Simulation summary

1. Fe3Co (space group P4/mmm): PBEsol mean atomic volume 11 A^3/atom
2. ZnSnO$_3$ (space group C2/m, no. 12): MACE-MPA-0 (machine-learned potential) mean atomic volume 13 A^3/atom
3. Ti$_2$Se$_3$S, 2D form, biaxial strain ε$_∥$ = +4.5%: r2SCAN conduction band minimum below the vacuum level 5.7 eV
4. FeSe, 2D form, biaxial strain ε$_∥$ = -1%: PET-OMAD-S (machine-learned potential) lowest zone-centre optic mode frequency (negative when imaginary) 140.0 cm⁻¹
5. NiAuSi4 (space group P4/mmm): PBE (remark: without LO-TO splitting) highest phonon wavenumber at q = 0 (without LO–TO splitting) 331 cm⁻¹
6. NbRuCoAl (space group P4mm, no. 99), -2.4% biaxial strain in (001), no Poisson relaxation: SevenNet-0 (machine-learned potential) (remark: doubtful: it relaxed to a cell whose proportions differ from the given one's by over 8%) E$_{strained}$ − E$_{unstrained}$ 24.20 meV per atom, half-trace of the in-plane stress tensor (compression negative) -12.68 GPa
7. GaAlP2 (space group P3m1), on the lattice of GaAlAs2: PBE bulk elastic modulus 42 GPa
8. Pb$_2$ZrTiO$_6$ (space group Pmm2, no. 25), -2.4% (010) biaxial strain: PBE (remark: doubtful) conduction-band effective mass 1.13 m₀
9. FeAl (space group Pm-3m): AM05 mean density of states in a window of roughly ±0.2 eV centred on E$_F$ 1.075 states/eV per atom, average electron speed at the Fermi level 3.225 10⁵ m/s, spin polarization around the Fermi energy -68.99 %, maximum spin magnetic moment on a single atom 0.676 μB; vs observed: ordered moment 0 μB (for Fe)
10. rock-salt KCl, P = 2 GPa: MACE-MPA-0 (machine-learned potential) mean atomic volume 30 A^3/atom; vs observed: KCl (Fm-3m) at ambient pressure: volume 31.08 Å³/atom (298 K, diffraction)
11. ZrTiSe$_4$, 2D form, biaxial strain ε$_∥$ = -1%: GFN1-xTB (tight binding) calculated band gap 0.0 eV
12. zinc-blende ZnS (space group F-43m), +1% biaxial strain in the (001) plane, other dimensions held: PBEsol mean distance to the closest neighbouring atom 2.334 Å, minimum first-shell distance around Zn 2.334 Å, longest Zn bond length in the first coordination shell 2.334 Å
13. GeSiO$_4$ (space group C2, no. 5), +0.75% axial strain in the [100] direction: PBE conduction-band effective mass 0.60 m₀
14. Li$_2$InSn (space group Fm$\bar{3}$m, no. 225): PET-OMAD-S (machine-learned potential) mean atomic volume 19 A^3/atom
15. W$_2$F$_5$ (space group Imma, no. 74): r2SCAN (remark: doubtful: a missing or small moment may come from starting with too little spin, or none) mean density of states in a window of roughly ±0.4 eV centred on E$_F$ 0.835 states/eV per atom
16. TaSbO5 (space group Amm2): revTPSS calculated band gap 1.5 eV